crystal  symmetry  case  lab value  theory  result
trigonal Sc3GeN2  P-3m1, #164  -  -  r²SCAN, harmonic  min ω_opt(Γ) (r2SCAN, < 0 if imaginary) 123 1/cm; highest zone-centre mode frequency from r²SCAN, neglecting LO–TO splitting 557 1/cm; minimum r2SCAN phonon frequency at cell-doubling zone-boundary points (negative if imaginary) 32 1/cm; r2SCAN most negative phonon frequency (0 if no imaginary modes) 0 1/cm; maximum phonon frequency (r2SCAN) 570 1/cm; mode-averaged phonon frequency ω_avg from the r2SCAN meta-GGA 314 1/cm
GeSe  Cmcm  -  GeSe (gamma, hexagonal layered, P63mc): highest zone-centre phonon 269 cm⁻¹ (Raman spectroscopy)  r²SCAN+D4, harmonic  min ω_opt(Γ) (r2SCAN, < 0 if imaginary) 22 1/cm; highest zone-centre mode frequency from r²SCAN, neglecting LO–TO splitting 324 1/cm; minimum r2SCAN phonon frequency at cell-doubling zone-boundary points (negative if imaginary) 19 1/cm; r2SCAN most negative phonon frequency (0 if no imaginary modes) 0 1/cm; maximum phonon frequency (r2SCAN) 324 1/cm; mode-averaged phonon frequency ω_avg from the r2SCAN meta-GGA 162 1/cm
orthorhombic LaSI  Pbca, #61  -  -  r²SCAN+rVV10, harmonic  min ω_opt(Γ) (r2SCAN, < 0 if imaginary) 27 1/cm; highest zone-centre mode frequency from r²SCAN, neglecting LO–TO splitting 304 1/cm; minimum r2SCAN phonon frequency at cell-doubling zone-boundary points (negative if imaginary) 15 1/cm; r2SCAN most negative phonon frequency (0 if no imaginary modes) 0 1/cm; maximum phonon frequency (r2SCAN) 321 1/cm; mode-averaged phonon frequency ω_avg from the r2SCAN meta-GGA 134 1/cm
tetragonal Hg3BeS4  I-42m, #121  element: Hg  -  r²SCAN, harmonic  min ω_opt(Γ) (r2SCAN, < 0 if imaginary) 28 1/cm; highest zone-centre mode frequency from r²SCAN, neglecting LO–TO splitting 490 1/cm; minimum r2SCAN phonon frequency at cell-doubling zone-boundary points (negative if imaginary) 22 1/cm; r2SCAN most negative phonon frequency (0 if no imaginary modes) 0 1/cm; maximum phonon frequency (r2SCAN) 513 1/cm; mode-averaged phonon frequency ω_avg from the r2SCAN meta-GGA 202 1/cm
monoclinic Nd6C3F2  C2/m, #12  element: F  -  r²SCAN, harmonic  min ω_opt(Γ) (r2SCAN, < 0 if imaginary) 99 1/cm; highest zone-centre mode frequency from r²SCAN, neglecting LO–TO splitting 429 1/cm; minimum r2SCAN phonon frequency at cell-doubling zone-boundary points (negative if imaginary) 38 1/cm; r2SCAN most negative phonon frequency (0 if no imaginary modes) 0 1/cm; maximum phonon frequency (r2SCAN) 472 1/cm; mode-averaged phonon frequency ω_avg from the r2SCAN meta-GGA 198 1/cm
rhombohedral Y5Ti3N8  R-3m, #166  element: Ti  -  r²SCAN, harmonic  min ω_opt(Γ) (r2SCAN, < 0 if imaginary) 82 1/cm; highest zone-centre mode frequency from r²SCAN, neglecting LO–TO splitting 677 1/cm; minimum r2SCAN phonon frequency at cell-doubling zone-boundary points (negative if imaginary) -12 1/cm; r2SCAN most negative phonon frequency (0 if no imaginary modes) -12 1/cm; maximum phonon frequency (r2SCAN) 677 1/cm
ScAsS  P21/m  -  -  r²SCAN, harmonic  min ω_opt(Γ) (r2SCAN, < 0 if imaginary) 94 1/cm; highest zone-centre mode frequency from r²SCAN, neglecting LO–TO splitting 282 1/cm; minimum r2SCAN phonon frequency at cell-doubling zone-boundary points (negative if imaginary) 55 1/cm; r2SCAN most negative phonon frequency (0 if no imaginary modes) 0 1/cm; maximum phonon frequency (r2SCAN) 327 1/cm; mode-averaged phonon frequency ω_avg from the r2SCAN meta-GGA 198 1/cm
orthorhombic SnS  Cmcm, #63  -  -  r²SCAN+rVV10, harmonic  min ω_opt(Γ) (r2SCAN, < 0 if imaginary) 33 1/cm; highest zone-centre mode frequency from r²SCAN, neglecting LO–TO splitting 348 1/cm; minimum r2SCAN phonon frequency at cell-doubling zone-boundary points (negative if imaginary) -8 1/cm; r2SCAN most negative phonon frequency (0 if no imaginary modes) -8 1/cm; maximum phonon frequency (r2SCAN) 353 1/cm
orthorhombic Cs2Te2  Pbam, #55  -  -  r²SCAN, harmonic  min ω_opt(Γ) (r2SCAN, < 0 if imaginary) 26 1/cm; highest zone-centre mode frequency from r²SCAN, neglecting LO–TO splitting 173 1/cm; minimum r2SCAN phonon frequency at cell-doubling zone-boundary points (negative if imaginary) 18 1/cm; r2SCAN most negative phonon frequency (0 if no imaginary modes) 0 1/cm; maximum phonon frequency (r2SCAN) 173 1/cm; mode-averaged phonon frequency ω_avg from the r2SCAN meta-GGA 64 1/cm
tetragonal InO  I4/mmm, #139  -  -  r²SCAN+rVV10, harmonic  min ω_opt(Γ) (r2SCAN, < 0 if imaginary) 137 1/cm; highest zone-centre mode frequency from r²SCAN, neglecting LO–TO splitting 537 1/cm; minimum r2SCAN phonon frequency at cell-doubling zone-boundary points (negative if imaginary) 45 1/cm; r2SCAN most negative phonon frequency (0 if no imaginary modes) 0 1/cm; maximum phonon frequency (r2SCAN) 597 1/cm; mode-averaged phonon frequency ω_avg from the r2SCAN meta-GGA 284 1/cm
HfZr3O  Pm-3m  -  -  r²SCAN, harmonic  min ω_opt(Γ) (r2SCAN, < 0 if imaginary) 136 1/cm; highest zone-centre mode frequency from r²SCAN, neglecting LO–TO splitting 451 1/cm; minimum r2SCAN phonon frequency at cell-doubling zone-boundary points (negative if imaginary) 62 1/cm; r2SCAN most negative phonon frequency (0 if no imaginary modes) 0 1/cm; maximum phonon frequency (r2SCAN) 470 1/cm; mode-averaged phonon frequency ω_avg from the r2SCAN meta-GGA 203 1/cm
monoclinic Li5NbO5  C2/m, #12  element: Li  -  r²SCAN, harmonic  min ω_opt(Γ) (r2SCAN, < 0 if imaginary) 13 1/cm; highest zone-centre mode frequency from r²SCAN, neglecting LO–TO splitting 737 1/cm; minimum r2SCAN phonon frequency at cell-doubling zone-boundary points (negative if imaginary) -19 1/cm; r2SCAN most negative phonon frequency (0 if no imaginary modes) -19 1/cm; maximum phonon frequency (r2SCAN) 852 1/cm
monoclinic Ti8C2N3  C2/m, #12  element: Ti  -  r²SCAN, harmonic  min ω_opt(Γ) (r2SCAN, < 0 if imaginary) 218 1/cm; highest zone-centre mode frequency from r²SCAN, neglecting LO–TO splitting 681 1/cm; minimum r2SCAN phonon frequency at cell-doubling zone-boundary points (negative if imaginary) 93 1/cm; r2SCAN most negative phonon frequency (0 if no imaginary modes) 0 1/cm; maximum phonon frequency (r2SCAN) 685 1/cm; mode-averaged phonon frequency ω_avg from the r2SCAN meta-GGA 389 1/cm
hexagonal YbGa2  P6_3/mmc, #194  -  -  r²SCAN, harmonic  min ω_opt(Γ) (r2SCAN, < 0 if imaginary) 91 1/cm; highest zone-centre mode frequency from r²SCAN, neglecting LO–TO splitting 213 1/cm; minimum r2SCAN phonon frequency at cell-doubling zone-boundary points (negative if imaginary) 54 1/cm; r2SCAN most negative phonon frequency (0 if no imaginary modes) 0 1/cm; maximum phonon frequency (r2SCAN) 217 1/cm; mode-averaged phonon frequency ω_avg from the r2SCAN meta-GGA 128 1/cm
cubic ZnO  F-43m, #216  -  ZnO (P63mc): highest zone-centre phonon 552 cm⁻¹ (the silent B1 mode, at 10 K, by inelastic neutron scattering, on a single crystal)  r²SCAN, harmonic  min ω_opt(Γ) (r2SCAN, < 0 if imaginary) 391 1/cm; highest zone-centre mode frequency from r²SCAN, neglecting LO–TO splitting 391 1/cm; minimum r2SCAN phonon frequency at cell-doubling zone-boundary points (negative if imaginary) 86 1/cm; r2SCAN most negative phonon frequency (0 if no imaginary modes) 0 1/cm; maximum phonon frequency (r2SCAN) 563 1/cm; mode-averaged phonon frequency ω_avg from the r2SCAN meta-GGA 319 1/cm
rhombohedral CuGeAsS  R3m, #160  -  -  r²SCAN, harmonic  min ω_opt(Γ) (r2SCAN, < 0 if imaginary) 66 1/cm; highest zone-centre mode frequency from r²SCAN, neglecting LO–TO splitting 379 1/cm; minimum r2SCAN phonon frequency at cell-doubling zone-boundary points (negative if imaginary) 48 1/cm; r2SCAN most negative phonon frequency (0 if no imaginary modes) 0 1/cm; maximum phonon frequency (r2SCAN) 402 1/cm; mode-averaged phonon frequency ω_avg from the r2SCAN meta-GGA 192 1/cm
Ho2Pt2O7  Fd-3m  element: Ho  -  r²SCAN, harmonic  min ω_opt(Γ) (r2SCAN, < 0 if imaginary) 79 1/cm; highest zone-centre mode frequency from r²SCAN, neglecting LO–TO splitting 696 1/cm; minimum r2SCAN phonon frequency at cell-doubling zone-boundary points (negative if imaginary) 70 1/cm; r2SCAN most negative phonon frequency (0 if no imaginary modes) 0 1/cm; maximum phonon frequency (r2SCAN) 707 1/cm; mode-averaged phonon frequency ω_avg from the r2SCAN meta-GGA 373 1/cm
NiGa5  I4/mcm  element: Ga  -  r²SCAN, harmonic  min ω_opt(Γ) (r2SCAN, < 0 if imaginary) 67 1/cm; highest zone-centre mode frequency from r²SCAN, neglecting LO–TO splitting 271 1/cm; minimum r2SCAN phonon frequency at cell-doubling zone-boundary points (negative if imaginary) 50 1/cm; r2SCAN most negative phonon frequency (0 if no imaginary modes) 0 1/cm; maximum phonon frequency (r2SCAN) 279 1/cm; mode-averaged phonon frequency ω_avg from the r2SCAN meta-GGA 138 1/cm
orthorhombic RuTa2O7F  Cmmm, #65  -  -  harmonic phonons (r²SCAN, with PBEsol+U's Born charges)  min ω_opt(Γ) (r2SCAN, < 0 if imaginary) 72 1/cm; highest zone-centre mode frequency from r²SCAN, neglecting LO–TO splitting 831 1/cm; minimum r2SCAN phonon frequency at cell-doubling zone-boundary points (negative if imaginary) 39 1/cm; r2SCAN most negative phonon frequency (0 if no imaginary modes) 0 1/cm; maximum phonon frequency (r2SCAN) 1000 1/cm; mode-averaged phonon frequency ω_avg from the r2SCAN meta-GGA 378 1/cm
orthorhombic SrNbO3  -  -  -  r²SCAN, harmonic  min ω_opt(Γ) (r2SCAN, < 0 if imaginary) 55 1/cm; highest zone-centre mode frequency from r²SCAN, neglecting LO–TO splitting 727 1/cm; minimum r2SCAN phonon frequency at cell-doubling zone-boundary points (negative if imaginary) 62 1/cm; r2SCAN most negative phonon frequency (0 if no imaginary modes) 0 1/cm; maximum phonon frequency (r2SCAN) 727 1/cm; mode-averaged phonon frequency ω_avg from the r2SCAN meta-GGA 312 1/cm
monoclinic ZrSnTe4  P2/m, #10  -  -  r²SCAN+rVV10, harmonic  min ω_opt(Γ) (r2SCAN, < 0 if imaginary) 31 1/cm; highest zone-centre mode frequency from r²SCAN, neglecting LO–TO splitting 198 1/cm; minimum r2SCAN phonon frequency at cell-doubling zone-boundary points (negative if imaginary) 17 1/cm; r2SCAN most negative phonon frequency (0 if no imaginary modes) 0 1/cm; maximum phonon frequency (r2SCAN) 198 1/cm; mode-averaged phonon frequency ω_avg from the r2SCAN meta-GGA 99 1/cm
KGaPH  P3m1  -  -  r²SCAN+rVV10, harmonic  min ω_opt(Γ) (r2SCAN, < 0 if imaginary) 116 1/cm; highest zone-centre mode frequency from r²SCAN, neglecting LO–TO splitting 1636 1/cm; minimum r2SCAN phonon frequency at cell-doubling zone-boundary points (negative if imaginary) 61 1/cm; r2SCAN most negative phonon frequency (0 if no imaginary modes) 0 1/cm; maximum phonon frequency (r2SCAN) 1714 1/cm; mode-averaged phonon frequency ω_avg from the r2SCAN meta-GGA 404 1/cm
hexagonal LiZnSb  P6_3mc, #186  element: Li  -  r²SCAN, harmonic  min ω_opt(Γ) (r2SCAN, < 0 if imaginary) 66 1/cm; highest zone-centre mode frequency from r²SCAN, neglecting LO–TO splitting 262 1/cm; minimum r2SCAN phonon frequency at cell-doubling zone-boundary points (negative if imaginary) 24 1/cm; r2SCAN most negative phonon frequency (0 if no imaginary modes) 0 1/cm; maximum phonon frequency (r2SCAN) 281 1/cm; mode-averaged phonon frequency ω_avg from the r2SCAN meta-GGA 151 1/cm
tetragonal Mn3O2F4  P4_2/mnm, #136  -  -  harmonic phonons (r²SCAN, with PBEsol+U's Born charges)  min ω_opt(Γ) (r2SCAN, < 0 if imaginary) 70 1/cm; highest zone-centre mode frequency from r²SCAN, neglecting LO–TO splitting 679 1/cm; minimum r2SCAN phonon frequency at cell-doubling zone-boundary points (negative if imaginary) 56 1/cm; r2SCAN most negative phonon frequency (0 if no imaginary modes) 0 1/cm; maximum phonon frequency (r2SCAN) 689 1/cm; mode-averaged phonon frequency ω_avg from the r2SCAN meta-GGA 307 1/cm
tetragonal Y7In3N2  I4/mmm, #139  -  -  r²SCAN, harmonic  min ω_opt(Γ) (r2SCAN, < 0 if imaginary) 56 1/cm; highest zone-centre mode frequency from r²SCAN, neglecting LO–TO splitting 404 1/cm; minimum r2SCAN phonon frequency at cell-doubling zone-boundary points (negative if imaginary) 24 1/cm; r2SCAN most negative phonon frequency (0 if no imaginary modes) 0 1/cm; maximum phonon frequency (r2SCAN) 484 1/cm; mode-averaged phonon frequency ω_avg from the r2SCAN meta-GGA 173 1/cm
hexagonal CaCu3Zn2  P6/mmm, #191  -  -  r²SCAN, harmonic  min ω_opt(Γ) (r2SCAN, < 0 if imaginary) 68 1/cm; highest zone-centre mode frequency from r²SCAN, neglecting LO–TO splitting 246 1/cm; minimum r2SCAN phonon frequency at cell-doubling zone-boundary points (negative if imaginary) 60 1/cm; r2SCAN most negative phonon frequency (0 if no imaginary modes) 0 1/cm; maximum phonon frequency (r2SCAN) 262 1/cm; mode-averaged phonon frequency ω_avg from the r2SCAN meta-GGA 150 1/cm
TaNbC2  R-3m  -  -  r²SCAN, harmonic  min ω_opt(Γ) (r2SCAN, < 0 if imaginary) 89 1/cm; highest zone-centre mode frequency from r²SCAN, neglecting LO–TO splitting 670 1/cm; minimum r2SCAN phonon frequency at cell-doubling zone-boundary points (negative if imaginary) 82 1/cm; r2SCAN most negative phonon frequency (0 if no imaginary modes) 0 1/cm; maximum phonon frequency (r2SCAN) 670 1/cm; mode-averaged phonon frequency ω_avg from the r2SCAN meta-GGA 375 1/cm
tetragonal BaSr2Ti2O7  I4/mmm, #139  -  -  r²SCAN, harmonic  min ω_opt(Γ) (r2SCAN, < 0 if imaginary) 27 1/cm; highest zone-centre mode frequency from r²SCAN, neglecting LO–TO splitting 638 1/cm; minimum r2SCAN phonon frequency at cell-doubling zone-boundary points (negative if imaginary) 21 1/cm; r2SCAN most negative phonon frequency (0 if no imaginary modes) 0 1/cm; maximum phonon frequency (r2SCAN) 775 1/cm; mode-averaged phonon frequency ω_avg from the r2SCAN meta-GGA 300 1/cm
orthorhombic LiMnHfSe4  Imma, #74  -  -  r²SCAN, harmonic  min ω_opt(Γ) (r2SCAN, < 0 if imaginary) 47 1/cm; highest zone-centre mode frequency from r²SCAN, neglecting LO–TO splitting 352 1/cm; minimum r2SCAN phonon frequency at cell-doubling zone-boundary points (negative if imaginary) 24 1/cm; r2SCAN most negative phonon frequency (0 if no imaginary modes) 0 1/cm; maximum phonon frequency (r2SCAN) 352 1/cm; mode-averaged phonon frequency ω_avg from the r2SCAN meta-GGA 162 1/cm
orthorhombic K3PaO4  Cmmm, #65  -  -  r²SCAN, harmonic  min ω_opt(Γ) (r2SCAN, < 0 if imaginary) -35 1/cm; highest zone-centre mode frequency from r²SCAN, neglecting LO–TO splitting 627 1/cm; minimum r2SCAN phonon frequency at cell-doubling zone-boundary points (negative if imaginary) -30 1/cm; r2SCAN most negative phonon frequency (0 if no imaginary modes) -35 1/cm; maximum phonon frequency (r2SCAN) 674 1/cm
monoclinic Ge3As2P  C2/m, #12  -  -  r²SCAN+rVV10, harmonic  min ω_opt(Γ) (r2SCAN, < 0 if imaginary) 61 1/cm; highest zone-centre mode frequency from r²SCAN, neglecting LO–TO splitting 370 1/cm; minimum r2SCAN phonon frequency at cell-doubling zone-boundary points (negative if imaginary) 22 1/cm; r2SCAN most negative phonon frequency (0 if no imaginary modes) 0 1/cm; maximum phonon frequency (r2SCAN) 374 1/cm; mode-averaged phonon frequency ω_avg from the r2SCAN meta-GGA 199 1/cm
tetragonal Fe2CoB2  P4/mbm, #127  -  -  r²SCAN, harmonic  min ω_opt(Γ) (r2SCAN, < 0 if imaginary) 183 1/cm; highest zone-centre mode frequency from r²SCAN, neglecting LO–TO splitting 745 1/cm; minimum r2SCAN phonon frequency at cell-doubling zone-boundary points (negative if imaginary) 129 1/cm; r2SCAN most negative phonon frequency (0 if no imaginary modes) 0 1/cm; maximum phonon frequency (r2SCAN) 745 1/cm; mode-averaged phonon frequency ω_avg from the r2SCAN meta-GGA 358 1/cm